DFT results

BaLaZn2Si2 [P-3m1] by r2SCAN → volume per atom 24.6 Å³/atom
tetragonal silver indium selenide by an optimally tuned hybrid with spin-orbit coupling → calculated electronic band gap 1.15 eV; vs measured: band gap = 1.24 eV (chalcopyrite)
La<sub>3</sub>O<sub>3</sub>(O<sub>2</sub>)<sub>2</sub> [P2<sub>1</sub>/m] by HSE06 → calculated electronic band gap 0.42 eV
BeGa<sub>2</sub>SiAs<sub>4</sub> [I-4] by HSE06 → calculated direct gap E<sub>g</sub>^dir 1.82 eV, calculated band gap with SOC 1.57 eV, D<sub>calc</sub> 4.76 g/cc, energy above the convex hull of competing phases 6 meV per atom
ScTiSb (scandium titanium antimonide) [Pnma] by r2SCAN+rVV10 → E<sub>f</sub> -0.80 eV/atom
AlVO<sub>4</sub> (aluminum vanadate) [Cmcm] by HSE06 → total magnetic moment per atom 0.00 μB per atom
GaPO<sub>4</sub> (gallium phosphate) [Pna2<sub>1</sub>] by HSE06 → volume per atom 17.4 Å³/atom; vs measured: GaPO4 (P3121): volume = 12.74 Å³/atom (293 K, diffraction)
Gd<sub>2</sub>C (digadolinium carbide) [P-3m1], (0001) face by r2SCAN → surface formation energy 0.59 J/m^2
Y<sub>3</sub>SiTe<sub>6</sub> [C2/m] by r2SCAN+D4 → volume per atom 35.3 Å³/atom
Ag<sub>4</sub>PbMg<sub>13</sub>In<sub>2</sub>Te<sub>20</sub>(112) slab [P1] by r2SCAN+rVV10 (remark: may be polar) → surface formation energy 0.46 J/m^2
TlBi4In7S18 [Pm] by HSE06+D3 → E<sub>f</sub> -0.58 eV/atom
Cu<sub>6</sub>GaO<sub>8</sub> (copper gallium oxide) [Immm] by r2SCAN+U+rVV10 → D<sub>calc</sub> 5.26 g/cc, energy above the convex hull of competing phases 117 meV per atom
HfSc2HgS6 [#74] by the study of doping limits (r2SCAN, against HSE06's band edges) → n-type pinning energy below the CBM 0.05 eV, p-type dopability limit above the valence band edge 1.16 eV, lesser of the p-type doping limit above E<sub>V</sub> and the n-type doping limit below E<sub>C</sub> 0.05 eV
B2 nickel monosilicide(110) slab, non-spin-polarized by r2SCAN → WF 4.74 eV; vs measured: NiSi (Pnma): work function = 4.82 eV
NaMnAlO<sub>4</sub> (sodium manganese aluminum oxide) [Pmmn] by r2SCAN → shear modulus G 55 GPa, modulus of elasticity 139 GPa
pyrochlore Y<sub>2</sub>Mn<sub>2</sub>O<sub>7</sub> by r2SCAN+U → E<sub>f</sub> -2.91 eV/atom